Ga3P2As (No. 119)
functional: PBEsol+D3
calculated Eg^dir: 1.387 eV

half-Heusler hafnium nickel stannide
functional: PBE
calculated Eg^dir: 1.146 eV

3C-gallium monophosphide
functional: GW (G0W0@PBE)
calculated Eg^dir: 2.791 eV
experimental value: smallest direct gap 2.74 eV

AlCaSiH (No. 156)
functional: HSE06@PBE
calculated Eg^dir: 1.975 eV

rutile tin(IV) oxide (No. 136), at a pressure of 6 GPa
functional: GW (G0W0@PBE)
calculated Eg^dir: 2.773 eV
experimental value: SnO2 (P42/mnm): band gap 3.7 eV (n-type)

zinc-blende boron monophosphide
functional: PBE
calculated Eg^dir: 3.441 eV
experimental value: BP (F-43m): smallest direct gap 4.25 eV (film, photo- and electroreflectance)

digold sulfide (No. 224), +2% biaxial (001) strain at constant perpendicular cell length
functional: HSE06@PBE
calculated Eg^dir: 2.777 eV

GeSiC2 (No. 160)
functional: HSE06@PBE
calculated Eg^dir: 2.912 eV

zinc-blende CdTe (F-43m), +0.8% uniaxial strain along [110]
functional: HSE06
calculated Eg^dir: 1.539 eV
experimental value: unstrained CdTe (F-43m): band gap 1.5 eV (bulk)

hexagonal lanthanum oxysulphide, under biaxial strain of +3% in the (0001) plane
functional: PBE
calculated Eg^dir: 3.406 eV

perovskite KZnF3 (Pm-3m)
functional: GW (G0W0@LDA)
calculated Eg^dir: 9.323 eV

zinc-blende gallium monoarsenide (No. 216)
functional: GW (G0W0@PBEsol)
calculated Eg^dir: 1.188 eV
experimental value: band gap 1.4 eV (zincblende)

BeZnS2 (P-4m2), -3.6% uniaxial strain along [100], other dimensions held
functional: HSEsol
calculated Eg^dir: 3.823 eV

wurtzite BAs (P63mc)
functional: revPBE+D3(BJ)
calculated Eg^dir: 2.269 eV
experimental value: BAs (zinc blende, F-43m): smallest direct gap 4.12 eV (300 K, spectroscopic ellipsometry)

PbTiO3 (P4mm), +1.5% biaxial strain in the (001) plane
functional: GW (G0W0@PBEsol)
calculated Eg^dir: 3.635 eV

ZB indium monoarsenide, at a pressure of 3 GPa
functional: HSE06
calculated Eg^dir: 0.503 eV
experimental value: InAs (zinc blende, F-43m) at ambient pressure: band gap 0.36 eV

ZnCd2Se3 (No. 119)
functional: LDA
calculated Eg^dir: 0.727 eV
experimental value: ZnCd2Se3 (alloy, P63mc): band gap 1.99 eV (295 K, photoluminescence)

HgMgS2 (No. 115), under biaxial strain of +1% in the (001) plane
functional: GW (G0W0@PBE)
calculated Eg^dir: 1.973 eV

BaAlSiH (P3m1)
functional: GW (G0W0@PBE)
calculated Eg^dir: 1.462 eV

Y2InN3 (P-3m1)
functional: GW (G0W0@PBE)
calculated Eg^dir: 2.665 eV

AlGaN2 (No. 166), with the lattice vectors of ScAlN2
functional: LDA
calculated Eg^dir: 1.951 eV

Al2GaN3 (No. 139), under biaxial strain of -2.25% in the (100) plane
functional: PBE
calculated Eg^dir: 3.074 eV
experimental value: Al2GaN3 (alloy, P63mc): band gap 4.87 eV (film, optical transmittance and reflectance)

Li2ZrN2 (P-3m1), +2% uniaxial strain along [11-20]
functional: LDA
calculated Eg^dir: 2.370 eV

SnSi3 (No. 42)
functional: r²SCAN
calculated Eg^dir: 0.491 eV